Simulation summary

| Crystal | Symmetry | System | Functional | Remark | Result | lab value |
|---|---|---|---|---|---|---|
| rhombohedral ordered In0.6Ga0.4P0.6Sb0.4 | R3m | +3% uniaxial strain along [1-100] | HSE06 hybrid DFT | - | cell volume per atom 27 Å³ per atom | - |
| trigonal LaCuS2 (lanthanum copper sulfide) | P3m1 | +0.75% shear strain between [0001] and [1-100] | r2SCAN meta-GGA | without LO-TO splitting | highest Γ-point phonon frequency 321 1/cm | - |
| cubic BaSrSi (barium strontium silicide) | F-43m | - | PET-OMat-S (machine-learned potential) | - | aggregate compressional wave velocity VP 3.377 km s⁻¹; vt (polycrystal) 1.874 km s⁻¹; θD^el 181.5 K | - |
| orthorhombic CdBeSeTe | Pmm2 | +1.5% biaxial strain in the (100) plane, other dimensions held | r2SCAN+D3(BJ) | - | calculated smallest valence-to-conduction band gap at the same k-point 1.323 eV | - |
| monoclinic Ge (germanium) | P21/m | - | r2SCAN meta-GGA | without LO-TO splitting | highest Γ-point phonon frequency 317 1/cm | Ge (Fd-3m): highest zone-centre phonon 300 cm⁻¹ (at room temperature, by Raman spectroscopy, on intrinsic Ge) |
| M-type lutetium orthotantalate | - | - | r2SCAN meta-GGA | - | cell volume per atom 12 Å³ per atom | LuTaO4 (P2/c): volume 11.92 Å³/atom (diffraction) |
| rhombohedral Mg2BaAs2O8 | R-3 | - | HSE06 hybrid DFT | - | calculated band-gap energy 5.8 eV | - |
| cubic ordered Al0.25Ga0.75Sb | P-43m | - | GGA-PBEsol | - | cell volume per atom 29 Å³ per atom | - |
| rhombohedral Hf-V-Rh compound Hf2V3Rh | R-3m | - | LAK | - | density of states within about 0.2 eV of the Fermi energy 0.461 states/eV per atom | - |
| trigonal Ca3Cu2Zn2P4 (calcium copper zinc phosphide) | P-3m1 | - | MN15 | - | cell volume per atom 19 Å³ per atom | volume 18.71 Å³/atom (diffraction) |
| KTlPb2Br6 | R3 | on the lattice of KTlSn2Br6 | MACE-MPA-0 (machine-learned potential) | without LO-TO splitting | highest Γ-point phonon frequency 138 1/cm | - |
| InSnSb | F-43m | on the lattice of InSnBi | PBEsol+D3(BJ) | - | density of states within about 0.2 eV of the Fermi energy 0.437 states/eV per atom; mean Fermi speed 6.781 10⁵ m/s | - |
| orthorhombic CdY3N (cadmium yttrium nitride) | Pmmm | - | HSE06 hybrid DFT | - | minimum optical phonon frequency ω_min at the Γ point (imaginary modes negative) 60.13 1/cm | - |
| tetragonal Zr-Ir-Zn compound ZrIr2Zn | P4/mmm | - | HSE06 hybrid DFT | - | E_form -0.8 eV/atom | - |
| orthorhombic V-W-Ag-Pt compound VWAgPt | Pmmm | - | GGA-PBEsol | - | bulk modulus 244 GPa | - |
| monoclinic ScLa2SbTe6 | Cm | - | DFT-LDA | - | harmonic average of the effective mass of holes over crystal directions 0.547 m_0 | - |